Calculated properties

chalcopyrite copper thiogallate (initial space group I-42d) was studied in PET-OMat-S (machine-learned potential), where its volume equals 19 Å³/atom. Experimentally, it has a volume of 18.72 Å³/atom (diffraction).
tetragonal intermetallic RhCuAl2 (#99) was studied in PBE, where its density of states within about 0.2 eV of the Fermi level equals 0.438 states/eV per atom and its mean Fermi velocity equals 4.831 10⁵ m/s.
Within RPBE, Fe3Pd4Pt (I4/mmm) is found to have a density of states within about 0.2 eV of the Fermi level of 0.672 states/eV per atom, a spin polarisation near the Fermi level of -61.08 % and a largest spin moment on one atom of 3.130 μB.
Within LDA, a free-standing 2D crystal of stannous sulfide (SnS) (εxx = +3.2%, other strain components zero, x ∥ shortest lattice vector) (remark: doubtful: the k-points may have missed a band edge, or a crossing of bands) is found to have an electron affinity of 3.6 eV.
tetragonal titanium molybdenum nitride (TiMoN2) (#123) was studied in LAK (remark: doubtful: it includes the strain energy of another functional's geometry), where its formation energy equals -0.9 eV/atom.
A free-standing 2D crystal of Hf4SeS3Te4 (biaxial strain ε∥ = -1%) was studied in PBE, where its density of states within about 0.2 eV of the Fermi level equals 0.215 states/eV per atom.
Within PET-OMAD-S (machine-learned potential), monoclinic intermetallic TaTiRe2 (#10) ((001) in-plane biaxial strain of -0.5%) is found to have a volume of 15 Å³/atom.
hexagonal-diamond germanium was studied in LDA (remark: doubtful: the k-mesh, or the interpolation on it, may be too coarse; without LO-TO splitting), where its highest zone-center phonon equals 300 cm-1. When Ge (P63/mmc) is measured, the highest zone-centre phonon is 299 cm⁻¹ (4-layer polytype, powder, Raman).
tetragonal VSiC2 (#115) was studied in rVV10, where its density of states at the Fermi level equals 0.611 states/eV per atom, its mean Fermi velocity equals 2.745 10⁵ m/s and its largest spin moment on one atom equals 0.574 μB.
tetragonal calcium zinc oxide (CaZnO2) (#141) was studied in PBEsol (remark: doubtful), where its hole mass (harmonic mean over directions) equals 1.152 m_e.
Within Tersoff (force field), tetragonal Ge9Si (#119) ((001) in-plane biaxial strain of -1.2%) is found to have a volume of 22 Å³/atom.
monoclinic H12CrN4Cl2I (#12) was studied in PET-OMat-S (machine-learned potential), where its volume equals 14 Å³/atom.
rutile cobaltous fluoride was studied in WC, where its magnetic moment equals 1.0 μB/atom.
trigonal Zn2SSe (#156) was studied in HSE06@PBE, where its calculated band gap equals 2.4 eV.
tetragonal potassium lanthanum hafnium oxide (KLaHf2O6) (#123) was studied in PBEsol, where its volume equals 14 Å³/atom.
tetragonal barium aluminum hafnium oxide (BaAl2HfO6) (#123) was studied in PBEsol, where its formation energy equals -3.0 eV/atom.
CsCl-type AuZn (at 12 GPa) was studied in r2SCAN, where its density of states within about 0.2 eV of the Fermi level equals 0.216 states/eV per atom and its mean Fermi velocity equals 15.54 10⁵ m/s.
cubic tungsten(VI) sulfide (WS3) (#221) was studied in PET-MAD-S 1.6 (machine-learned potential), where its bulk modulus equals 120 GPa.
Within PBE, TaWC2 (P4/mmm) (+1.2% biaxial strain in the (001) plane) (remark: doubtful) is found to have an energy relative to the unstrained cell of 7.761 meV/atom.
monoclinic indium gallium aluminum nitride (In3Ga2Al3N8) (#6) was studied in LDA, where its electron effective mass equals 0.17 m_e.
bcc columbium was studied in PBEsol, where its volume equals 17 Å³/atom. As measured, it has a volume of 18.07 Å³/atom (diffraction).
rhombohedral iron platinum (FePt) (#166) was studied in MACE-MPA-0 (machine-learned potential), where its volume equals 14 Å³/atom. When FePt (P4/mmm) is measured, the volume is 13.70 Å³/atom (diffraction).
rhombohedral TiSiC2 (#160) was studied in PET-OMat-S (machine-learned potential), where its bulk modulus equals 172 GPa.
Within MACE-MPA-0 (machine-learned potential), cubic rhenium nickel arsenide (ReNiAs) (#216) is found to have a volume of 15 Å³/atom.